{"formula": "Au2Al", "sg": "Pnma, #62", "xc": "HSE06 hybrid DFT", "volume [Å³/atom]": 16}
{"formula": "LaCuAu2", "sg": "Cmcm", "xc": "DFT (PBEsol)", "volume [Å³/atom]": 21}
{"formula": "Ti3Pb", "sg": "Pm-3n, #223", "xc": "DFT (PBEsol)", "volume [Å³/atom]": 18}
{"formula": "A15 Mo3Al", "sg": "Pm-3n", "xc": "EAM (force field)", "volume [Å³/atom]": 16}
{"formula": "HfScGa4", "sg": "Pmmm, #47", "case": "1 + 1 superlattice", "xc": "SevenNet-0 (machine-learned potential)", "volume [Å³/atom]": 18}
{"formula": "NbSeSH", "sg": "P3m1", "case": "3 + 3 superlattice", "xc": "SevenNet-0+D3(BJ) (machine-learned potential)", "volume [Å³/atom]": 17}
{"formula": "Zr3Ti3Sn2", "sg": "P-3m1, #164", "case": "2 + 2 superlattice", "xc": "r2SCAN meta-GGA", "volume [Å³/atom]": 20}
{"formula": "NbSeS", "sg": "R3m, #160", "case": "1 + 1 superlattice", "xc": "rev-vdW-DF2", "volume [Å³/atom]": 21}
{"formula": "BaSrGa6Al2", "sg": "P4mm, #99", "case": "1 + 1 superlattice", "xc": "DFT (PBEsol)", "volume [Å³/atom]": 22}
{"formula": "Ta3Fe2", "sg": "I4/mmm, #139", "xc": "r2SCAN meta-GGA", "volume [Å³/atom]": 15}
{"formula": "Sc6Ru4FeCo", "sg": "Pmma", "case": "2 + 2 superlattice", "xc": "DFT (PBEsol)", "volume [Å³/atom]": 16}
{"formula": "LiLuPdGe", "sg": "F-43m", "xc": "SevenNet-0 (machine-learned potential)", "volume [Å³/atom]": 17}
{"formula": "YScN2", "sg": "P4/mmm, #123", "case": "1 + 1 superlattice", "xc": "HSE06 hybrid DFT", "volume [Å³/atom]": 13}
{"formula": "zircon (ZrSiO4)", "xc": "r2SCAN meta-GGA", "volume [Å³/atom]": 11, "experimental value": "volume 10.97 Å³/atom (diffraction)"}
{"formula": "PbO", "sg": "Pmn21, #31", "xc": "rev-vdW-DF2", "volume [Å³/atom]": 19, "experimental value": "PbO (P4/nmm): volume 19.64 Å³/atom (2 K, diffraction)"}
{"formula": "Ru3AsP", "sg": "P3m1, #156", "case": "3 + 3 superlattice", "xc": "HSE06 hybrid DFT", "volume [Å³/atom]": 14}
{"formula": "Y3ZrRh4", "sg": "P4/mmm", "xc": "r2SCAN meta-GGA", "volume [Å³/atom]": 19}
{"formula": "CuAgAs2S2", "sg": "Pmc21, #26", "case": "1 + 1 superlattice", "xc": "r2SCAN meta-GGA", "volume [Å³/atom]": 21}
{"formula": "A15 V3Ga", "xc": "PET-OMat-S (machine-learned potential)", "volume [Å³/atom]": 14}
{"formula": "B2AsP", "sg": "Pmc21, #26", "xc": "DFT (PBEsol)", "volume [Å³/atom]": 13}
{"formula": "TiCrMo2C2N2", "sg": "P-3m1, #164", "case": "2 + 2 superlattice", "xc": "PET-OMat-S (machine-learned potential)", "volume [Å³/atom]": 10}
{"formula": "Sc2Ir4SnGe", "sg": "P4/nmm, #129", "case": "2 + 2 superlattice", "xc": "DFT (PBEsol)", "volume [Å³/atom]": 16}
{"formula": "Bi4Se2S", "sg": "R-3m, #166", "xc": "HSE06+D3(BJ)", "volume [Å³/atom]": 28}
{"formula": "LaScPd2Ga2", "sg": "P-3m1, #164", "xc": "DFT (PBEsol)", "volume [Å³/atom]": 19}